First-principles data

DFT-r2SCAN predicts that CsLaRhH5 [P4/nmm] has a volume per atom of 16.7 Å³ per atom. r²SCAN+U+rVV10 gives Pb2FeO3Br [P4/nmm] a net spin moment of 0.00 Bohr magnetons per atom. PBE0 gives KPbF3 [Cmc21] a calculated lowest direct bandgap of 6.02 eV, a density ρ of 5.16 g cm⁻³ and an E_compound − E_competing phases of 48 meV/atom. BEEF-vdW gives cubic Ru₂MgSb [Fm3̄m] (compare: mixture) a DFT formation energy E_form (BEEF-vdW) of -0.186 eV atom⁻¹, a formation energy uncertainty from the BEEF-vdW ensemble of 0.105 eV atom⁻¹, an ensemble error estimate for the energy with respect to the mixture of competing phases of 72 meV/atom and a share of ensemble functionals that energetically favor it over the mixture of competing phases of 38 %. DFT-PBE gives cubic Al₂MgS₄ [Fd3̄m] a calculated band gap Eg of 2.54 eV. As measured, Al2MgS4 (Pnma) has an optical gap of 4.33 eV (at 13 K, by optical absorption, on a single crystal). DFT-HSE06 predicts that tetragonal BiMg₄RbAs₂ [P4/mmm] has a calculated band gap Eg of 1.24 eV. DFT-r2SCAN predicts that ScPtAs [P63mc] has a ΔEf of -1.18 eV atom⁻¹. DFT-r2SCAN gives orthorhombic RuNF₂ [C222₁] a calculated lowest direct bandgap of 0.39 eV. DFT-r2SCAN predicts that orthorhombic Bi₃PbO₄Te₂ [Amm2] has a ΔEf of -0.96 eV atom⁻¹. r²SCAN+rVV10 gives monoclinic ZrIn₂Br₆ [P2₁/c] a ΔEf of -1.24 eV atom⁻¹. DFT (LDA) gives SbAs3Se6 [P21] a ΔEf of -0.10 eV atom⁻¹. PBEsol with the coupling to phonons gives cubic Al₄CaNa [F4̄3m] an electronic heat capacity coefficient γel of 14.20 mJ/(mol K²). r²SCAN+rVV10 gives BaMg2As2 [I4/mmm] a ΔEf of -1.12 eV atom⁻¹. r²SCAN+U predicts that monoclinic VCaO₃ [P2₁/c] has a ΔEf of -2.94 eV atom⁻¹. DFT-r2SCAN predicts that rhombohedral ReB₂ [R3̄m] has a ΔEf of -0.38 eV atom⁻¹. r²SCAN+rVV10 predicts that ScCrN2 [C2/m] has a volume per atom of 10.0 Å³ per atom. r²SCAN+rVV10 gives hexagonal LuCl₂F [P6₃/mmc] a ΔEf of -3.19 eV atom⁻¹. r²SCAN+D3 predicts that 3R-Ta₂CS₂ has a net spin moment of 0.00 Bohr magnetons per atom. DFT-r2SCAN gives tetragonal Pt₂LiSi [I4/mmm] (nonmagnetic calculation) a shear elastic modulus of 52 GPa and a Young modulus of 142 GPa. r²SCAN+rVV10 predicts that monoclinic AuLiI₂ [C2/m] has a density ρ of 6.22 g cm⁻³, an E_compound − E_competing phases of 93 meV/atom and a cohesive energy per atom of 2.70 eV atom⁻¹. DFT-r2SCAN gives tetragonal CuCaTeF [P4/nmm] a net spin moment of 0.00 Bohr magnetons per atom. DFT-r2SCAN gives tetragonal GaNaTe₂ [I4̄2d] an electronic dielectric permittivity εel (r2SCAN meta-GGA) of 6.04. DFT-PBE predicts that tetragonal Ga₃Ru [P4₂/mnm] has a ΔEf of -0.37 eV atom⁻¹. r²SCAN+rVV10 gives trigonal UCr₂O₆ [P3̄1m] a net spin moment of 0.00 Bohr magnetons per atom.